SevenNet-0 (machine-learned potential) gives CeNF in R-3m, rhombohedral a volume per atom of 15 Å3/atom.
SevenNet-0 (machine-learned potential) predicts that Ag9Li in P4/m has a volume per atom of 18 Å3/atom.
DFT (PBEsol) predicts that Ba$_{3}$BiO in Pm-3m, cubic (+1% (111) biaxial strain) has a volume per atom of 31 Å3/atom.
r2SCAN+D3(BJ) predicts that SrPtI$_{6}$ in R-3m, rhombohedral has a volume per atom of 43 Å3/atom.
BEEF-vdW predicts that In$_{2}$PbC in P6$_{3}$/mmc, hexagonal has a volume per atom of 22 Å3/atom.
HSE06 hybrid DFT predicts that Ti$_{2}$InAl in P4/mmm, tetragonal (-0.8% (100) biaxial strain) has a volume per atom of 17 Å3/atom.
PET-OMat-S (machine-learned potential) predicts that RhAgNiAl$_{5}$ in P3m1, trigonal (at p = 4 GPa) has a volume per atom of 15 Å3/atom.
r2SCAN meta-GGA gives Ta$_{4}$Nb$_{3}$W in P4/mmm, tetragonal (-1.6% [100] uniaxial strain) a volume per atom of 18 Å3/atom.
r2SCAN meta-GGA gives Ni$_{3}$ZnO$_{7}$ in R-3, rhombohedral (-1% (0001) biaxial strain) a volume per atom of 10 Å3/atom.
PET-OMat-S (machine-learned potential) predicts that MnCo$_{2}$Ge in Fm-3m, cubic (+1.5% (001) biaxial strain) has a volume per atom of 12 Å3/atom.
r2SCAN meta-GGA predicts that Nb$_{2}$Si in I4/mcm, tetragonal has a volume per atom of 16 Å3/atom.
PET-OMAD-S (machine-learned potential) gives Ta3WO6 in R3 a volume per atom of 11 Å3/atom.
PBEsol+D3 predicts that face-centered tetragonal In (+2% [001] uniaxial strain) has a volume per atom of 25 Å3/atom. In the lab, unstrained In (I4/mmm) shows a volume of 26.14 Å³/atom (diffraction).
DFT (PBEsol) predicts that cubic WO$_{3}$ (at p = 20 GPa) has a volume per atom of 13 Å3/atom. As measured, WO3 (P21/c) at ambient pressure has a volume of 13.24 Å³/atom (diffraction).
r2SCAN meta-GGA gives NbMo in Pm-3m, cubic a volume per atom of 17 Å3/atom.
PET-OMat-S (machine-learned potential) gives Al4TaC5 in I4/m a volume per atom of 10 Å3/atom.
PBEsol+D3 predicts that Sr$_{2}$ZnPBi in Cmc2$_{1}$, orthorhombic (at p = 4 GPa) has a volume per atom of 25 Å3/atom.
r2SCAN+D3(BJ)-ATM predicts that GaIn3AlN5 in R3m has a volume per atom of 14 Å3/atom.
HSE06 hybrid DFT predicts that HgZn$_{2}$SeTe$_{2}$ in C222, orthorhombic has a volume per atom of 26 Å3/atom.
r2SCAN meta-GGA predicts that HfRuIn$_{5}$ in P4/mmm, tetragonal has a volume per atom of 21 Å3/atom.
DFT (PBEsol) predicts that MgCdSe$_{2}$ in P3m1, trigonal has a volume per atom of 27 Å3/atom.
HSE06 hybrid DFT predicts that SiO$_{2}$ in P1, triclinic (-1% [100] uniaxial strain) has a volume per atom of 17 Å3/atom. In experiments on unstrained SiO2 (P1), the volume is 14.74 Å³/atom (diffraction).
rigid-ion Morse (force field) gives titanite-type CaSi$_{2}$O$_{5}$ in C2/c, monoclinic a volume per atom of 11 Å3/atom. As measured, CaSi2O5 (C2/c) has a volume of 10.00 Å³/atom (diffraction).
BLYP predicts that BaCo$_{6}$As$_{2}$ in P4/mmm, tetragonal (remark: doubtful) has a volume per atom of 17 Å3/atom.
EAM (force field) gives TiTa$_{7}$ in P4/mmm, tetragonal (-1% [001] uniaxial strain) a volume per atom of 18 Å3/atom.
rVV10 predicts that Ga$_{7}$AlS$_{8}$ in P3m1, trigonal has a volume per atom of 22 Å3/atom.
PET-MAD-S 1.6 (machine-learned potential) gives PbSnO$_{3}$ in I4/m, tetragonal (at p = 5 GPa) a volume per atom of 15 Å3/atom. In experiments on PbSnO3 (Fd-3m) at ambient pressure, the volume is 15.39 Å³/atom (diffraction).
HSE06+D3 gives C$_{2}$H$_{6}$N$_{10}$O$_{2}$ in P-1, triclinic a volume per atom of 9 Å3/atom. In the lab, it shows a volume of 8.77 Å³/atom (298 K, diffraction).
PET-OMat-S (machine-learned potential) predicts that TiFe2Al in P4/mmm has a volume per atom of 12 Å3/atom.
r2SCAN meta-GGA predicts that Ca3AlO4F in I4/mcm has a volume per atom of 12 Å3/atom.
MACE-MPA-0 (machine-learned potential) predicts that hcp Cu (+4.5% (0001) biaxial strain) has a volume per atom of 13 Å3/atom. In the lab, unstrained Cu (Fm-3m) shows a volume of 11.81 Å³/atom (diffraction).
EAM (force field) gives L12 Ni$_{3}$Al (+1.6% [111] uniaxial strain) a volume per atom of 11 Å3/atom.